First-principles data

## KNaS [#129]
DFT-HSE06 results
computed band gap: 3.34 eV

## La3CuO6 [P2/m]
MS-PBEl results
energy of formation: -2.73 eV per atom

## Pd₄Al₇In [#215]
DFT-PBEsol results
bulk modulus: 116 GPa

## Zn₆S₅Te [#8], +2% [010] uniaxial strain, lateral dimensions fixed
DD-RSH-CAM results
computed smallest direct gap: 2.306 eV

## Ca2MnAg3Ge4 [C222]
DFT-PBEsol results
net moment: 0.28 μB per atom

## IrPdCuAl [#216], +1% [110] uniaxial strain, lateral dimensions fixed
WC results
density of states within about 0.2 eV of the Fermi level: 0.383 states/eV per atom
mean Fermi velocity: 5.333 10⁵ m/s

## CoSn₄ [#68]
DFT-PBEsol results
volume: 21.6 Å³ per atom

## Mo₂N [#166], at a pressure of 8 GPa
DFT-HSE06 results
volume: 11.5 Å³ per atom
measured: Mo2N (I41/amd) at ambient pressure: volume = 11.76 Å³/atom (diffraction)

## PbBi₂O₄ [#166]
vdW-DF3-opt2 results
mean electron mass: 1.64 electron masses

## FeB2 [Pnma], at 20 GPa
LMBJ results
computed band gap: 0.51 eV

## V2H [C222]
DFT-PBEsol results
resistivity at 300 K: 15.9 μΩ cm

## Ge₃Si₇ [#160], (0001) in-plane biaxial strain of +1.5%, no out-of-plane cell relaxation
DFT-HSE06 results
computed band gap: 1.03 eV
measured: Si0.70Ge0.30 (alloy, amorphous): optical gap = 1.5 eV (film, hydrogenated amorphous alloy)

## TaAu [#67]
MACE-MPA-0 (machine-learned potential) results
volume: 18.0 Å³ per atom

## AgAuIn₂ [#164]
DFT-r2SCAN results
density of states within about 0.2 eV of the Fermi level: 0.401 states/eV per atom
mean Fermi velocity: 10.61 10⁵ m/s
Drude plasma energy (mean over directions): 7.894 eV
Drude plasma energy (in the basal plane): 8.244 eV
Drude plasma energy (along c): 7.143 eV
resistivity times mean free path, ρλ (mean over directions): 9.404 10⁻¹⁶ Ω m²

## GaAl₄N₂As₃ [#160], biaxial ε_∥ = -0.75%, (0001) plane
DFT-r2SCAN results
density of states within about 0.2 eV of the Fermi level: 0.042 states/eV per atom
energy relative to the unstrained cell: 1.250 meV/atom
mean in-plane stress, positive in tension: -1.526 GPa

## Ti₆Al₂C [#123]
DFT-PBEsol results
bulk modulus: 139 GPa